Calculated properties

In4GeS3 (100) surface [I4/mmm, #139], film 11.2 angstroms in thickness / HSE06 / calculated E_gap: 0.00 eV
Sc2Pd2Sn [P4/mbm] / HSE06 / calculated E_gap: 0.00 eV
VMn3Te8 [R-3m], sheet, 1 layer / rVV10 / calculated E_gap: 0.00 eV
Hf2Pt2InSb [I-42d], (110) surface, 8.9 Å film / r2SCAN / calculated E_gap: 0.00 eV
Lu2SnCl2 [P-3m1, #164], 2D sheet, 2 layers thick / r²SCAN+D3(BJ) / calculated E_gap: 0.00 eV
BaMgAsH (11-20) surface [P3m1, #156], film 4.5 angstroms in thickness / HISS / calculated E_gap: 2.14 eV
Cd8Se3STe4 [Pm, #6] / HSE06 / calculated E_gap: 1.00 eV
LaTaGe, film, in (100) orientation,, around 8 Å in thickness, indices relative to the ordered structure's axes, outermost La exchanged for Sc / HISS / calculated E_gap: 0.00 eV
MnFe [R-3m, #166] / OFR2 / calculated E_gap: 0.00 eV
CuAl2-type Ta2Ni (100) surface, film 6.2 angstroms in thickness / r2SCAN / calculated E_gap: 0.00 eV [experimental value: bulk Ta2Ni (C16, I4/mcm): band gap 0 eV (a metal, no gap)]
U2N2Te (101) surface [I4/mmm, #139], film 11.0 angstroms in thickness / HSE06 (remark: doubtful) / calculated E_gap: 1.31 eV
GeP [P-3m1, #164], 2D sheet, 3 layers thick / LDA / calculated E_gap: 0.00 eV [experimental value: bulk GeP (C2/m): band gap 0.9 eV]
Pd3Bi (100) surface [Pmma, #51], film 21.1 angstroms in thickness / PBEsol / calculated E_gap: 0.00 eV
SrIn5 [P6/mmm, #191] / LDA / calculated E_gap: 0.00 eV
KHSe3 (100) surface [P-1, #2], film 12.6 angstroms in thickness / HISS / calculated E_gap: 2.16 eV
CaRuCoSi2 (100) surface [I-4m2, #119], film 8.0 angstroms in thickness / HSEsol / calculated E_gap: 0.00 eV